Calculated properties

We ran PBEsol on IrIn6 (P4/mmm) (-2% biaxial strain in the (001) plane) and found that its lowest zone-center optical phonon frequency (negative if imaginary) is 19.39 cm⁻¹.
When Zn2ZrO4 (Imma) is calculated with SevenNet-0 (machine-learned potential), the lowest zone-center optical phonon frequency (negative if imaginary) is 49.13 cm⁻¹.
When monoclinic CdSn2I6 (C2/m) (+1% uniaxial strain along [100], other dimensions held) is calculated with r2SCAN+rVV10, the lowest zone-center optical phonon frequency (negative if imaginary) is 20.65 cm⁻¹.
When rhombohedral Sr2TeBr2 (R-3m) is calculated with LDA, the lowest zone-center optical phonon frequency (negative if imaginary) is 56.76 cm⁻¹, the average high-frequency dielectric constant is 4.280, the zero-frequency electronic refractive index (directional average) is 2.069 and the ne − no is -0.167.
We ran PET-OMAD-S (machine-learned potential) on tetragonal CsLiGa2S4 (I-4) and found that its lowest zone-center optical phonon frequency (negative if imaginary) is 23.21 cm⁻¹.
We ran WC on tetragonal Zn2LaSi2 (P4/mmm) and found that its lowest zone-center optical phonon frequency (negative if imaginary) is 74.52 cm⁻¹.
We ran r2SCAN on MgHgZn2Te4 (P3m1) (-2% biaxial strain in the (0001) plane) and found that its lowest zone-center optical phonon frequency (negative if imaginary) is 22.91 cm⁻¹.
When tetragonal Co2Pt8ZnCd (I4/mmm) is calculated with r2SCAN, the lowest zone-center optical phonon frequency (negative if imaginary) is -73.80 cm⁻¹.
When Al4N3Sb (Pmm2) (on the lattice of Al4N3As) is calculated with r2SCAN, the lowest zone-center optical phonon frequency (negative if imaginary) is 117.5 cm⁻¹.
We ran PET-OMAD-S (machine-learned potential) on trigonal In2Ga2As3Sb (P3m1) (+1.6% uniaxial strain along [1-100], other dimensions held) and found that its lowest zone-center optical phonon frequency (negative if imaginary) is 29.74 cm⁻¹.
We ran PBEsol on monoclinic Pb4Hg2Se2TeS3 (C2) (on the lattice of Cd4Hg2Se2TeS3) and found that its lowest zone-center optical phonon frequency (negative if imaginary) is -28.20 cm⁻¹.
When cubic IrRhZnAl (F-43m) is calculated with LDA, the lowest zone-center optical phonon frequency (negative if imaginary) is 182.3 cm⁻¹.
We ran LDA on trigonal LaPtSbO6 (P312) and found that its lowest zone-center optical phonon frequency (negative if imaginary) is 120.8 cm⁻¹, its average high-frequency dielectric constant is 4.951, its zero-frequency electronic refractive index (directional average) is 2.225 and its ne − no is -0.224.
When monoclinic NaSr2LaSe4 (P2/m) (on the lattice of NaSr2LaS4) is calculated with HSE06, the lowest zone-center optical phonon frequency (negative if imaginary) is 59.89 cm⁻¹.
When hexagonal Ba3SrGa4Si4 (P-6m2) (-1.5% uniaxial strain along [0001]) is calculated with PBEsol, the lowest zone-center optical phonon frequency (negative if imaginary) is 27.38 cm⁻¹.
We ran rVV10 on tetragonal Ni5BiTe2 (I4/mmm) and found that its lowest zone-center optical phonon frequency (negative if imaginary) is 52.46 cm⁻¹.
When TaNi2Ga (Fm-3m) is calculated with r2SCAN, the lowest zone-center optical phonon frequency (negative if imaginary) is 140.3 cm⁻¹.
We ran PBEsol on orthorhombic Cu2ZnSiS4 (Pmn2_1) (at 10 GPa) and found that its lowest zone-center optical phonon frequency (negative if imaginary) is 50.51 cm⁻¹, its average high-frequency dielectric constant is 7.792 and its zero-frequency electronic refractive index (directional average) is 2.791.
When cubic MnCo2Pb (Fm-3m) is calculated with HSE06 (remark: doubtful), the lowest zone-center optical phonon frequency (negative if imaginary) is 139.3 cm⁻¹.
When trigonal NbPt2SSe5 (P3m1) is calculated with r2SCAN+rVV10, the lowest zone-center optical phonon frequency (negative if imaginary) is 20.85 cm⁻¹.
We ran PET-OMAD-S (machine-learned potential) on TaRu5 (P-62m) and found that its lowest zone-center optical phonon frequency (negative if imaginary) is 140.7 cm⁻¹.
We ran HSE06 on tetragonal Li2RaGeSe4 (I-42m) (-0.8% biaxial strain in the (001) plane) and found that its lowest zone-center optical phonon frequency (negative if imaginary) is 55.15 cm⁻¹.
When rhombohedral LaAlO3 (-1.5% biaxial strain in the (0001) plane) is calculated with SG4, the lowest zone-center optical phonon frequency (negative if imaginary) is -61.41 cm⁻¹, the average high-frequency dielectric constant is 4.809, the zero-frequency electronic refractive index (directional average) is 2.193 and the ne − no is -0.011. In experiments on unstrained LaAlO3 (R-3c), the refractive index is 2 (single crystal, at 611 nm). In experiments on unstrained LaAlO3 (perovskite, R-3c), the electronic permittivity is 4.51 (single crystal, FTIR reflectivity with factorized TO-LO fit).
When monoclinic C3FN (P2_1/m) is calculated with rVV10, the lowest zone-center optical phonon frequency (negative if imaginary) is 56.80 cm⁻¹.